WC gives a (0001)-oriented surface of trigonal Te (9.9 Å film) (remark: doubtful: it includes the strain energy of another functional's geometry) a surface energy of 0.37 J/m2. PET-MAD-S 1.6 (machine-learned potential) gives the (111) surface of Cu2O in Pn-3m (9.8 Å film) a surface energy of 0.98 J/m2. PW91 predicts that a (110) film of InP (about 8 Å thick) has a density of states within about 0.2 eV of the Fermi level of 0.335 states/eV per atom. DFT-PBEsol predicts that the (110) surface of alpha-CsCl in Pm-3m (11.5 Å film) has a mean distance to the nearest neighbour of 3.469 Å, a distance between the film's outermost nuclei of 8.536 Å and a shortest distance between two atoms of 3.465 Å. DFT-PBE gives a (100)-oriented surface of ordered Hf0.5Zr0.5N in Pmmn (4.7 Å film) a work function of 3.60 eV. In the lab, InSe (P63/mmc) shows a band gap of 1.34 eV (12 K, photoluminescence). r2SCANh+D4 gives beta-InSe in P63/mmc a theoretical smallest direct gap of 1.297 eV. PET-OMat-S+D3(BJ) (machine-learned potential) gives Te substituting for Sb in Al4PAs2Sb in Pm (1 in 4) a substitution energy of -0.29 eV. HSE06@PBE gives an ultrathin sheet of ordered In0.5AlGa0.5Se3 in Cm (1 layer) (remark: doubtful) an electron affinity of 5.12 eV. DFT-PBEsol predicts that ordered Si0.5Ge1.5N2O in P1 has a theoretical band gap of 3.23 eV. DFT-PBEsol gives a (11-20)-oriented surface of ordered Ga0.5Al0.5As0.5Sb0.5 in P3m1 (8.3 Å film) a surface energy of 0.54 J/m2. DFT-r2SCAN predicts that Mo1 Ni4 Ti1 in C2/m has a density of states within about 0.2 eV of the Fermi level of 0.623 states/eV per atom. DFT-PBE gives a P atom occupying a C lattice site (PC) (next to 3 Hf and 3 W) in Al2 C2 Hf3 W1 in P3m1 (1 in 8) a density of states within about 0.4 eV of the Fermi level of 0.335 states/eV per atom. Measurements on the (110) surface of Ga1 P1 (F-43m) find an electron affinity of 3.45 eV (single crystal, (110) face, cleaved surface, approximate preliminary value, photoemission). WC gives a (110)-oriented surface of Ga1 P1 (5.8 Å film) an electron affinity of 5.05 eV. PET-OMat-S (machine-learned potential) gives Li1 S1 in P-62m a volume of 16.8 Å³/atom. PBE+D3(BJ)-ATM gives a (10-10)-oriented surface of moncheite (PtTe2) (14.0 Å film) a surface energy of 0.85 J/m2. r2SCAN+rVV10 gives a P atom occupying a Se lattice site (PSe) (site 2 of 5) in Pt3 Se5 Te1 in P3m1 (1 in 20) a density of states within about 0.4 eV of the Fermi level of 0.253 states/eV per atom. DFT-PBE gives a Ta atom occupying a Hf lattice site (TaHf) in Fe2 Hf1 in Fd-3m (1 in 8) a density of states within about 0.4 eV of the Fermi level of 0.898 states/eV per atom, a spin polarisation near the Fermi level of -12.81 %, a net spin moment of the cell of 24.76 μB and a largest spin moment on one atom of 1.774 μB. DFT-PBE predicts that the (0001) surface of ScAl2N3 in P-3m1 (12.7 Å film) has an ionization energy of 4.07 eV. DFT-PBE predicts that a (11-20)-oriented surface of CuPt-ordered In0.5Ga0.5Sb (6.8 Å film) has a mean distance to the nearest neighbour of 2.734 Å, a distance between the film's outermost nuclei of 5.239 Å and a shortest distance between two atoms of 2.672 Å. r2SCAN+rVV10 predicts that a neutral Bi-on-Sb antisite defect (BiSb) in a sheet of Bi1 Sb1 Te3 (20-atom cell) has an electron affinity of 4.22 eV. DFT (LDA) predicts that I1 Li4 N1 in R-3m (remark: doubtful: it includes the strain energy of another functional's geometry) has a formation energy of -0.83 eV/atom. PBE+D3(BJ) predicts that an ultrathin sheet of ordered W0.5Mo0.5S2 in Pmmn (1 layer) has a mean distance to the nearest neighbour of 2.405 Å, a height between the outermost atoms of 3.145 Å, a lattice constant a of 3.156 Å and a lattice constant b of 5.467 Å. DFT (LDA) predicts that a Zn atom occupying a Ga lattice site (ZnGa) (site 2 of 2) in ordered Ga0.75Al0.25As in Pmm2 (1 in 12) has a substitution energy of 0.69 eV. HSE06@PBE predicts that an ultrathin sheet of As1 Bi1 Se2 Te1 in R3m (1 layer) has a theoretical smallest direct gap of 1.797 eV. DFT-PBEsol gives a (110)-oriented surface of B2 C3 Th3 in P2/m (10.4 Å film) a density of states within about 0.2 eV of the Fermi level of 0.350 states/eV per atom. DFT-HSE06 gives a Sn atom occupying an Al lattice site (SnAl) in Al1 O3 Y1 in R32 (1 in 8) a theoretical widest gap near the Fermi level of 2.746 eV, a theoretical gap between filled and empty levels of 1.260 eV, a net spin moment of the cell of 1 μB and a largest spin moment on one atom of 0.156 μB. DFT-PBE predicts that Ge1 Ni1 Pt1 Si1 in P21 has a lattice constant a of 4.946 Å, a lattice constant b of 4.601 Å, a lattice constant c of 5.146 Å, a density of 10.21 g/cm³, a mean distance to the nearest neighbour of 2.425 Å and a β of the conventional cell of 99.96 °. DFT-PBE gives Mo2 W5 in I4/mmm a density of states within about 0.4 eV of the Fermi level of 0.521 states/eV per atom. PW91 gives a (11-20)-oriented surface of Si2 Sr1 in R-3m (3.9 Å film) (remark: doubtful: it includes the strain energy of another functional's geometry) a surface energy of 0.72 J/m2. DFT-PBEsol predicts that a (101) film of Ni2TlS2 (about 7 Å thick) has a lattice constant a of 3.715 Å, a lattice constant b of 13.11 Å, a mean distance to the nearest neighbour of 2.290 Å and a height between the outermost atoms of 6.202 Å. Experimentally, Ag5 Cl2 P1 S4 (Amm2) has an optical gap of 2.71 eV (at room temperature, by diffuse reflectance). DFT-r2SCAN gives Ag5 Cl2 P1 S4 in Amm2 a theoretical band gap of 1.75 eV. MACE-MPA-0 (machine-learned potential) predicts that a Ga atom occupying an Al lattice site (GaAl) in Al1 Cu1 Ru1 in F-43m (1 in 8) has a substitution energy of 0.27 eV.